First-principles data

1. Ti8ZnSb2 [P-1]: MS-PBEl N(E) within ~0.4 eV of EF 1.076 states/eV per atom
2. TiTaMnIr [F-43m]: SevenNet-l3i5 (machine-learned potential) G_VRH 23.16 GPa, Young's modulus E in the Hill approximation 67.27 GPa, C11 246.7 GPa, C12 228.7 GPa, C44 42.67 GPa, Voigt-Reuss-Hill Poisson ratio ν_VRH 0.452
3. VCu2, (101) slab, thickness ≈ 10 Å, indexed as {331} in the underlying cubic cell, Au substituted for the outermost Cu: LDA net magnetization 0.0 μB per atom
4. Zr5Ta3C4 [Cm]: r²SCAN bulk modulus B 162 GPa
5. AgBC4N4 (silver tetracyanoborate) [P-43m, #215], Cl replacing C (Cl(C)), x_Cl = 6.25%: DD-RSH-CAM computed maximum gap around the Fermi energy 4.425 eV, computed HOMO-LUMO gap 4.425 eV, total magnetization of the cell 1 Bohr magnetons, largest local spin magnetic moment μ_spin 1.171 Bohr magnetons
6. antiperovskite Mn4N [Pm-3m], H substituting for N, 1 in 7: HSE12 total magnetization of the cell 108.4 Bohr magnetons, largest local spin magnetic moment μ_spin 4.182 Bohr magnetons
7. D022 NbAl3 [I4/mmm], (100) surface, 9.6 Å film: rev-vdW-DF2 N(E) within ~0.2 eV of EF 0.468 states/eV per atom
8. SnBiAs3S7 [Cm, #8]: PBEsol electron effective mass m* 0.24 mₑ
9. SrGeOSe2 [P212121, #19], (100) surface, 7.0 Å thick film: r2SCAN+rVV10 conduction band minimum below the vacuum level 3.1 eV
10. RhCo3 [P4/mmm]: PBEsol ⟨vF⟩ 2.842 10⁵ m/s, spin polarization ratio near the Fermi energy -34.46 %, G_VRH 114.7 GPa, Young's modulus E in the Hill approximation 295.8 GPa, C11 415.8 GPa, C12 103.0 GPa
11. lacunar spinel V4GaSe8 [F-43m], Fe substituting for V, 6.25% Fe: HSEsol total magnetization of the cell 21 Bohr magnetons, largest local spin magnetic moment μ_spin 1.764 Bohr magnetons
12. AgRhAl4Cu4 [P4/m]: r²SCAN (remark: doubtful: it includes the strain energy of another functional's geometry) RhAl2Cu2–AgAl2Cu2 mixing energy (P4/m endmembers as reference) -100.7 meV atom⁻¹
13. Ta4AlC3 [P63/mmc, #194], O replacing C (O(C)) (site 2 of 2), x_O = 4.17%: r2SCAN+D3(BJ) N(E) within ~0.4 eV of EF 0.316 states/eV per atom
14. Y2Au2Zn2Hg [C2/m, #12]: r2SCAN+SOC (remark: doubtful: it includes the strain energy of another functional's geometry) Y2Au2Zn3–Y2Au2Hg3 mixing energy (C2/m endmembers as reference) -20.09 meV atom⁻¹
15. SrSc2Te4 [P21/m, #11], neutral vacant Te site (Va(Te)) (next to 4 Sc), 28-atom simulation cell, with respect to the elemental phases: PBEsol ΔEf 3.2 eV
16. CaIrGaSn [Cmc21]: HSEsol+SOC computed bandgap 0.0 eV
17. BaSrSnGeN4 [I-4]: r²SCAN Debye temperature derived from elastic moduli 347.8 K
18. BaMgSi [Pnma]: r²SCAN atomic volume 28 Å³/atom; vs experiment: BaMgSi (P4/nmm): volume 27.88 Å³/atom (diffraction)
19. Zn3Ga2Ge3N8 [Cmm2]: PBEsol N(E) within ~0.4 eV of EF 0.044 states/eV per atom
20. kotulskite (palladium monotelluride) [P63/mmc, #194], Br replacing Te (Br(Te)), 1 out of 16: PBEsol N(E) within ~0.4 eV of EF 0.525 states/eV per atom
21. Co7P4 [P-6m2, #187], neutral antisite Co on the P sublattice (Co(P)) (9-fold site), supercell of 33 atoms: PBEsol average nearest-neighbor outward relaxation at the defect site 0.050 angstrom, maximum change in position of a host atom 0.168 angstrom
22. Na2CdSTe [P3m1, #156]: WC hole effective mass (harmonic mean over directions) 0.297 mₑ
23. RbNaSe [P4/nmm, #129], (100) surface, 7.2 Å thick film: HSE06 computed direct gap Eg,dir 2.340 eV
24. Sr3Sn5 [Cmcm, #63]: PBEsol N(E) within ~0.4 eV of EF 0.400 states/eV per atom, G_VRH 21.83 GPa, Young's modulus E in the Hill approximation 54.60 GPa, Voigt-Reuss-Hill Poisson ratio ν_VRH 0.251, longitudinal sound speed in the polycrystalline material 3.344 km s⁻¹, transverse sound velocity vt of the polycrystalline aggregate 1.929 km s⁻¹
25. Hf4ZrSe10 [C2/m, #12], two-dimensional crystal, 2L: rVV10 ionization potential (IP) 5.7 eV
26. Mg2CuTeO6 [P1, #1]: PBEsol+SOC largest local spin magnetic moment μ_spin 0.594 Bohr magnetons, largest absolute orbital contribution to an atom's magnetic moment 0.063 Bohr magnetons
27. half-Heusler TiIrAs [F-43m], (110) surface, 6.2 Å film: HISS+SOC ionization potential (IP) 4.4 eV
28. Sc2O2ClBr [Pmm2, #25], two-dimensional crystal, 1-layer-thick film: rVV10 (remark: doubtful) ionization potential (IP) 7.4 eV
29. Y2Ge [P31m, #157], neutral vacant Y site (Va(Y)) (12-fold site), supercell of 27 atoms: r²SCAN N(E) within ~0.4 eV of EF 1.006 states/eV per atom
30. K3Cl2I [P-3m1], (11-20) surface, 4.6 Å film: HSE06 surface energy 0.2 J m-2
31. InGaSSe [C2/m], neutral O interstitial, 24-atom cell, from the pure elements: r2SCAN+D3(BJ) ΔEf -1.1 eV
32. CaPdCd [Pnma, #62]: r²SCAN cell length a 7.272 angstrom, lattice parameter b 4.332 angstrom, cell parameter along the c axis 8.499 angstrom